According to r2SCAN meta-GGA, a Ta-on-Co substitution (Ta_Co) in full-Heusler Co2MnSi (1/16 substitution) (remark: doubtful: the average over energy may be far from the value at the Fermi level itself, and can even change the other way) has a spin polarisation near the Fermi level of 27.42 %.

At the BEEF-vdW level, the monoclinic Sn4Ni2Ca3(010) surface in C2/m, #12 (4.6 Å slab) shows a work function of 3.80 eV.

According to HISS, tetragonal Sn4Pt4Ba3 in I-42m, #121 has a density of states within about 0.4 eV of the Fermi level of 0.534 states/eV per atom.

At the TM level, monoclinic CuNiS4 in C2/c, #15 (remark: doubtful: it includes the strain energy of another functional's geometry) shows a formation energy of -0.13 eV/atom.

According to GGA-PBEsol, a Pb-on-Ag substitution (Pb_Ag) (next to 3 Te) in hexagonal ordered RbAgSe0.5Te0.5 in P-6m2, #187 (1/8 substitution) has a substitution energy of 1.23 eV.

At the r2SCAN+SOC level, the tetragonal Al2Pt5Y(100) surface in I4/mmm, #139 (8.1 Å slab) shows a calculated band gap of 0.00 eV.

At the HSE06 hybrid DFT level, orthorhombic Ca3SiO in Imma, #74 shows a calculated widest gap near the Fermi level of 0.577 eV and a calculated gap between filled and empty levels of 0.577 eV. In experiments on it, the band gap is 0.87 eV (powder, diffuse reflectance).

At the SevenNet-0 (machine-learned potential) level, the (110) surface of VCo2Ga in Fm-3m (4.0 Å film) shows a surface energy of 1.81 J/m2.

According to r2SCAN meta-GGA, a (100) film of SnRuCa (film thickness ~9 Å, plane indexed on the ordered lattice, Cd replacing the outermost Ca atoms) (remark: doubtful: a label or description may not fit the structure that was computed) has a work function of 4.31 eV.

At the HSE06 hybrid DFT level, the trigonal ordered Sr0.5Ca0.5AuSn(11-20) surface in P-3m1, #164 (4.8 Å slab) shows a work function of 3.40 eV.

According to WC, a neutral Cd vacancy in CdZnS2 in P-4m2 (32-atom cell) has a calculated gap between filled and empty levels of 0.000 eV.

At the GGA-PBEsol level, a Pb-on-Ga substitution (Pb_Ga) in tetragonal ordered In0.5Ga0.25Al0.25N in P-42m, #111 (1/4 substitution) shows a substitution energy of 3.10 eV.

According to PET-MAD-S 1.6 (machine-learned potential), triclinic ordered Cu2CdSiTe3.5Se0.5 in P1, #1 has a formation energy of -0.18 eV/atom.

According to TASK, a sheet of ScTe3 in Cmcm (2 layers) has a density of states within about 0.2 eV of the Fermi level of 0.178 states/eV per atom.

At the r2SCAN meta-GGA level, a vanadium-on-W substitution in rhombohedral WSi4C5 in R3m, #160 (1/4 substitution) shows a substitution energy of -1.25 eV.

At the HSEsol level, the tetragonal AgTi2(100) surface in I4/mmm, #139 (7.3 Å slab) shows a density of states within about 0.2 eV of the Fermi level of 0.680 states/eV per atom.